First-principles data

1. CaP [P-62m]: LDA calculated VBM–CBM gap 0.24 eV
2. (010) Sr3Cu2O5 surface [Immm], film thickness 7.8 Å: vdW-DF-cx (remark: doubtful: the gap is so narrow that the bands may be crossed or inverted) calculated VBM–CBM gap 0.04 eV
3. Al6P5Sb [C2]: r2SCAN+D3(BJ) calculated VBM–CBM gap 1.41 eV
4. Nb6GaGe [Pm-3]: MS2 calculated VBM–CBM gap 0.00 eV
5. (11-20) Cu4Al3 surface [R3m], film thickness 6.8 Å: HSE06 calculated VBM–CBM gap 0.00 eV [measured: bulk Cu4Al3 (monoclinic): band gap = 0 eV (metallic, no gap)]
6. MgSbSe3 [R-3]: CAM-B3LYP calculated VBM–CBM gap 4.60 eV
7. (0001) VSn2 surface [P6_422], film thickness 12.1 Å: PBEsol (remark: doubtful) calculated VBM–CBM gap 0.00 eV
8. Pd4Cu3In2 [C2/m]: HSE06 calculated VBM–CBM gap 0.00 eV
9. CuFeSb, thin (100)-oriented layer, ~8 Å thick, outermost Cu replaced by Ag: PBEsol calculated VBM–CBM gap 0.00 eV
10. LiCrGe2O6 [C2/c]: r2SCAN+rVV10 calculated VBM–CBM gap 2.68 eV
11. (010) LaY2RhPd2Sn3 surface [Amm2], film thickness 12.9 Å: HSE03 calculated VBM–CBM gap 0.00 eV
12. PtGeTe [Pca21], (010) surface, 6.3 Å film: HISS calculated VBM–CBM gap 1.04 eV
13. SrCrNiP2 [F222]: PBEsol calculated VBM–CBM gap 0.00 eV
14. BeZnTe2 [Cm]: evGW0@r2SCAN calculated VBM–CBM gap 2.71 eV
15. NaH3Si2O6 [Fdd2]: HSE06 calculated VBM–CBM gap 6.98 eV
16. Mg3In2Ga, (010) film, about 14 Å thick ({110} on the underlying tetragonal axes): HISS calculated VBM–CBM gap 0.00 eV
17. (001) gamma-MnO2 surface [C2/m], film thickness 10.5 Å: HISS (remark: not the ground state) calculated VBM–CBM gap 2.33 eV [measured: bulk MnO2 (β): band gap = 0.26 eV (thermal gap from intrinsic conduction, intrinsic conductivity vs temperature)]
18. Nb11Mo [Cmmm]: HSE06 calculated VBM–CBM gap 0.00 eV
19. Ge4Si9C [Cm]: HISS (remark: doubtful) calculated VBM–CBM gap 0.53 eV
20. Pd2Au12AlIn [Cmmm]: LDA calculated VBM–CBM gap 0.00 eV
21. (110) ordered LaIn0.5Ga0.5 surface [Fm-3m], film thickness 16.2 Å: HSE06 calculated VBM–CBM gap 0.00 eV
22. Hf2SiAsTe2 [P-4m2]: HSE06+D3(BJ) calculated VBM–CBM gap 0.00 eV
23. (010) CoTiRhSe4 surface [Cm], film thickness 3.5 Å: HSE06 calculated VBM–CBM gap 1.06 eV
24. Pt4Bi3SbSe4 [Cm]: PBEsol calculated VBM–CBM gap 0.00 eV
25. (001) TaIrO4 surface [C2/m], film thickness 12.7 Å: HSE06 calculated VBM–CBM gap 1.85 eV
26. Ti3Sn5O16 [C2]: DSH calculated VBM–CBM gap 5.46 eV
27. Ti2NbSi6 [C222], (001) surface, 6.6 Å film: r2SCAN+D3(BJ) calculated VBM–CBM gap 0.00 eV
28. (11-20) CrB2 surface [R-3m], film thickness 4.3 Å: HSE06 calculated VBM–CBM gap 0.00 eV [measured: bulk CrB2 (P6/mmm): band gap = 0 eV (a metal, no gap)]
29. TmAuSn [F-43m]: LDA+U calculated VBM–CBM gap 0.00 eV
30. TbAgTe2 [P-42_1m]: r2SCAN (remark: not the ground state) calculated VBM–CBM gap 0.47 eV
31. Na2TaNbO6 [R3]: LDA calculated VBM–CBM gap 2.71 eV
32. PtPd8 [I4/mmm]: optB88-vdW calculated VBM–CBM gap 0.00 eV